Computed values

r2SCAN meta-GGA run on PdHg in P213, (100) surface finished: work function = 4.6 eV
r2SCAN meta-GGA run on Hf3Ge in No. 86 finished: magnetization M = 0.0 μB/atom
r²SCAN+rVV10 run on LiCaN in No. 62 finished: ΔH_f = -0.8 eV per atom; vs expt.: formation enthalpy = -217 kJ/mol (powder, high-temperature oxide melt drop solution calorimetry)
r2SCAN meta-GGA run on AcCoC2 in Amm2 finished: volume = 15 Å³/atom
r2SCAN meta-GGA run on FeNi4 in No. 87 finished: volume = 11 Å³/atom
r2SCAN meta-GGA run on Mn2ZnC in No. 194 finished: magnetization M = 0.0 μB/atom
r2SCAN meta-GGA run on Zr3Si2 in No. 127, dilute limit of Cu doping finished: solution energy of Cu relative to its pure element = 0.24 eV, dissolution energy of copper at saturation = 0.38 eV, relaxation volume of the Cu solute = 0.3 Å3, ΔH_sol(saturation) − ΔH_sol(elemental reference) = 0.14 eV
r²SCAN+rVV10 run on SrSn2O3 in No. 54 finished: exfoliation energy per unit area = 16.7 meV/Å²
an optimally tuned hybrid with spin-orbit coupling run on cubic barium stannate finished: calculated VBM–CBM gap = 3.3 eV; vs expt.: band gap = 3.1 eV (perovskite)
r2SCAN meta-GGA run on Y4Mo4O11(010) surface in No. 55 finished: work function = 2.1 eV
r2SCAN meta-GGA run on BaCd11(110) surface in No. 141 finished: work function = 3.5 eV
r2SCAN meta-GGA run on HfTi4N4 in No. 12 finished: G = 130 GPa, Young's modulus = 330 GPa
HSE06 hybrid DFT run on LuTiTaO6 in P21/c finished: K_HSE06 = 161 GPa, elastic shear modulus μ at the HSE06 level = 77 GPa, Young's modulus calculated with HSE06 = 199 GPa
r2SCAN meta-GGA run on Ba12Ru3WO28 in No. 2 finished: K_0 = 80 GPa
r2SCAN meta-GGA run on Zr5Pb3Te in No. 193 finished: magnetization M = 0.0 μB/atom
G0W0@r²SCAN (with r²SCAN's spin-orbit coupling added) run on BiAl(BO3)2 in No. 148 finished: calculated smallest direct gap from G0W0 with spin-orbit coupling = 5.47 eV, calculated E_g,dir − E_g (G0W0+SOC) = 0.19 eV
r2SCAN meta-GGA run on ε-Cu15Si4(111) surface (remark: on the Cu side of (111), next to Cu) finished: activation barrier E_a for H2O(ads) dissociation calculated with the r2SCAN functional = 1.10 eV, dissociative adsorption barrier of gas-phase H2O (r2SCAN) = 0.47 eV, final-state energy for H2O dissociation onto adjacent sites (r2SCAN) = -0.86 eV, r²SCAN transition state energy for dissociative chemisorption of H2O = 0.466 eV
DFT (PBEsol) run on Ti4FeSb2 in No. 140 finished: volume = 18 Å³/atom
r²SCAN+rVV10 run on Bi2Sb2Te3 in No. 166 finished: volume = 33 Å³/atom
r2SCAN meta-GGA run on CaMg2Pt3(0001) surface in No. 191 finished: work function = 3.4 eV
r²SCAN+U, at the ground state's structure run on clinobarylite (BaBe2Si2O7) finished: estimated depth of the Ce³⁺ 5d level below the conduction band edge = 2.58 eV
r2SCAN meta-GGA run on Cu2Al2Te3S in No. 5, neutral sulfur vacancy (VS) finished: net moment change per monovacancy (ΔM_vac) = 0.00 μB
r2SCAN meta-GGA run on magnesium sulfite in No. 148 finished: ΔH_f = -2.0 eV per atom; vs expt.: MgSO3 (phase not stated): formation enthalpy = -241 kcal/mol, or -2.09 eV/atom (298 K)
r²SCAN+rVV10 run on BaLa3Te4 in R-3m finished: G = 24 GPa, Young's modulus = 62 GPa
r2SCAN meta-GGA run on MnNi2 in Immm (remark: 57% if the elements aren't told apart) finished: relative area of the most exposed facet family in the Wulff construction = 33 %
r²SCAN+rVV10 run on InSn2Br5 in No. 140 finished: G = 11 GPa, Young's modulus = 27 GPa
r2SCAN meta-GGA run on SrCo2O4 in No. 59 finished: ρ = 5.58 g/cm3, energy relative to the most stable decomposition products = -24 meV/atom, atomization energy per atom = 5.12 eV per atom
the study of adsorption in HSE06+D4 (starting from r²SCAN's structures) run on ZnNiTe3O8(111) surface in No. 5 finished: HSE06-D4 adsorption energy of OH = 1.571 eV
r2SCAN meta-GGA run on V5SiC2 in No. 140 finished: magnetization M = 0.0 μB/atom
r2SCAN meta-GGA run on orthorhombic YVO3(121) surface finished: E_ads (NH3, metal/metalloid ion site) = -1.35 eV
r2SCAN meta-GGA run on BaSrCaMoO6 in F-43m finished: ρ = 5.27 g/cm3, energy relative to the most stable decomposition products = 37 meV/atom, atomization energy per atom = 5.75 eV per atom
r²SCAN, against HSE06's band edges run on scandium(III) sulfide in No. 70, vanadium atom occupying a scandium lattice site finished: donor transition level below the conduction band minimum = 1.43 eV, E_A − E_V = 1.39 eV, deepest defect level measured from the nearest band edge = 0.61 eV, defect emission peak energy = 1.03 eV, defect capture barrier E_b (classical) = 0.75 eV